{"compound": "V₅Ru", "space_group": "Cmmm, #65", "method": "HISS", "volume [Å³ per atom]": 12.8}
{"compound": "MgTe", "space_group": "Fm-3m", "method": "LDA", "volume [Å³ per atom]": 25.1, "expt.": "MgTe (P63mc): volume = 32.42 Å³/atom (diffraction)"}
{"compound": "ordered Hf₀.₅Ti₀.₅W₂N", "space_group": "P4mm, #99", "system": "m/n superlattice, m = 1, n = 1", "method": "HSEsol", "volume [Å³ per atom]": 13.1}
{"compound": "Na₂RhSbSe₄", "space_group": "P2/m, #10", "system": "m/n superlattice, m = 1, n = 1", "method": "PET-OMat-S (machine-learned potential)", "volume [Å³ per atom]": 23.9}
{"compound": "ordered RbSr₀.₅Ca₀.₅As", "space_group": "P4̄m2, #115", "method": "PET-OMat-S (machine-learned potential)", "volume [Å³ per atom]": 38.2}
{"compound": "IrCo₂Ni₂", "space_group": "P4/n, #85", "system": "m/n superlattice, m = 2, n = 2", "method": "SevenNet-l3i5 (machine-learned potential)", "volume [Å³ per atom]": 11.4}
{"compound": "Nb₂NiRu", "space_group": "P4/mmm, #123", "system": "m/n superlattice, m = 1, n = 1", "method": "PBEsol", "volume [Å³ per atom]": 14.6}
{"compound": "La2ZnCdSi2", "space_group": "Pc", "system": "2 + 2 superlattice", "method": "r²SCAN", "volume [Å³ per atom]": 23.8}
{"compound": "MgVIrZn", "space_group": "F-43m", "method": "r²SCAN", "volume [Å³ per atom]": 14.3}
{"compound": "Ag₄PtAu", "space_group": "P3̄m1, #164", "system": "m/n superlattice, m = 1, n = 1", "method": "LDA", "volume [Å³ per atom]": 15.8}
{"compound": "ordered ScIr₂Sn₀.₅Ge₀.₅", "space_group": "P4/nmm, #129", "system": "m/n superlattice, m = 2, n = 2", "method": "r²SCAN", "volume [Å³ per atom]": 15.8}
{"compound": "ordered Hf₀.₅Ti₀.₅PdNiAl", "space_group": "Pmn2₁, #31", "system": "m/n superlattice, m = 2, n = 2", "method": "MACE-MPA-0 (machine-learned potential)", "remark": "doubtful: it relaxed to a cell whose proportions differ from the given one's by over 8%", "volume [Å³ per atom]": 14.7}
{"compound": "LaYFe₂C₄", "space_group": "P1, #1", "system": "m/n superlattice, m = 1, n = 1", "method": "PBEsol", "remark": "doubtful", "volume [Å³ per atom]": 12.5}
{"compound": "SnSeS", "space_group": "Pc, #7", "system": "m/n superlattice, m = 2, n = 2", "method": "SevenNet-0 (machine-learned potential)", "volume [Å³ per atom]": 31.9}
{"compound": "Mg4ZnSiAl4", "space_group": "Pmma", "system": "2 + 2 superlattice", "method": "MS0", "volume [Å³ per atom]": 18.2}
{"compound": "ordered Zr₀.₅Ti₀.₅Co₂", "space_group": "F4̄3m, #216", "method": "PBEsol", "volume [Å³ per atom]": 12.4}
{"compound": "RhPtAg", "space_group": "P2/m, #10", "system": "m/n superlattice, m = 1, n = 1", "method": "rMS-RPBEl", "volume [Å³ per atom]": 15.1}
{"compound": "ZrCl₂Br₂", "space_group": "P2/c, #13", "method": "r2SCAN+D3(BJ)", "volume [Å³ per atom]": 30.4}
{"compound": "MnFeW₂P₄", "space_group": "P3̄m1, #164", "system": "m/n superlattice, m = 1, n = 1", "method": "PET-OMat-S (machine-learned potential)", "volume [Å³ per atom]": 13.5}
{"compound": "Fe4InGa", "space_group": "P-3m1", "system": "2 + 2 superlattice", "method": "LDA", "volume [Å³ per atom]": 12.4}
{"compound": "NbSe", "space_group": "P-6m2", "method": "PBEsol", "volume [Å³ per atom]": 17.3}
{"compound": "ordered Ba₃Sn₀.₅Ge₀.₅O", "space_group": "Pmma, #51", "system": "m/n superlattice, m = 2, n = 2", "method": "PBEsol", "volume [Å³ per atom]": 30.6}
{"compound": "SnAu", "space_group": "P6/mmm, #191", "system": "m/n superlattice, m = 1, n = 1", "method": "PET-OMat-S (machine-learned potential)", "volume [Å³ per atom]": 23.5, "expt.": "SnAu (P63/mmc): volume = 22.35 Å³/atom (diffraction)"}
{"compound": "RuWCo₂", "space_group": "P2/m, #10", "system": "m/n superlattice, m = 4, n = 4", "method": "PET-OMat-S (machine-learned potential)", "volume [Å³ per atom]": 12.6}
{"compound": "ordered Ba₀.₅Sr₀.₅Ga₃Al", "space_group": "Pmn2₁, #31", "system": "m/n superlattice, m = 2, n = 2", "method": "r²SCAN", "volume [Å³ per atom]": 22.1}
{"compound": "Ba2Co3Rh3Pb4", "space_group": "P6/mmm", "system": "2 + 2 superlattice", "method": "HISS", "remark": "doubtful", "volume [Å³ per atom]": 23.0}
{"compound": "Cs₃RbK₂BiAs", "space_group": "P3m1, #156", "system": "m/n superlattice, m = 2, n = 2", "method": "r²SCAN", "volume [Å³ per atom]": 48.2}
{"compound": "Ca2SiGeO6", "space_group": "Fm-3m", "system": "1 + 1 superlattice", "method": "rigid-ion Morse (force field)", "volume [Å³ per atom]": 10.1}
{"compound": "Nb₅RuSiGe", "space_group": "Pmm2, #25", "system": "m/n superlattice, m = 1, n = 1", "method": "r2SCAN+D3(BJ)-ATM", "volume [Å³ per atom]": 15.9}
{"compound": "La2NiPtGe4", "space_group": "Amm2", "system": "1 + 1 superlattice", "method": "SevenNet-l3i5 (machine-learned potential)", "volume [Å³ per atom]": 20.6}
{"compound": "Ir3Au2", "space_group": "R-3m", "method": "r²SCAN", "volume [Å³ per atom]": 15.5}
{"compound": "Zr4MnFe3", "space_group": "P4/mmm", "method": "HSE06", "volume [Å³ per atom]": 15.8}